DFT results

crystal; symmetry; system; functional; average volume per atom [A^3/atom]; measured
rutile WO2; P4_2/mnm, no. 136; -; GGA-PBE; 11.2; WO2 (P21/c): volume = 11.09 Å³/atom (diffraction)
lithium zinc tin sulfide (Li2ZnSnS4); I-4, no. 82; -; r²SCAN; 21.3; -
AgSrLaTeO6; F-43m, no. 216; -; r²SCAN; 14.2; -
Y4Pd4SiBi; P4/m; -; PET-OMAD-S (machine-learned potential); 21.0; -
Nb2CN; R-3m, no. 166; -; SevenNet-l3i5 (machine-learned potential); 11.2; -
europium zinc silicide (EuZnSi); Immm, no. 71; -1.6% biaxial strain in the (100) plane; PET-OMat-S (machine-learned potential); 21.6; unstrained EuZnSi (P63/mmc): volume = 23.02 Å³/atom (diffraction)
Ni3Hg2Ga; P4/mmm; -; GGA-PBEsol; 13.9; -
indium gallium aluminum oxide (InGa2AlO6); R3, no. 146; +3% uniaxial strain along [0001]; GGA-PBEsol; 10.2; -
gallium aluminum phosphide (Ga2AlP3); P3m1, no. 156; -1.2% uniaxial strain along [1-100]; GGA-PBEsol; 20.2; -
ScGe2SbTe5; P3m1, no. 156; +0.5% uniaxial strain along [11-20]; rev-vdW-DF2; 29.2; -
tin silicide (SnSi7); Pm, no. 6; +0.75% biaxial strain in the (100) plane; PET-OMat-S (machine-learned potential); 22.3; -
potassium copper vanadium nitride (KCuVN2); P-4m2, no. 115; -1% uniaxial strain along [110]; GGA-PBEsol; 14.9; -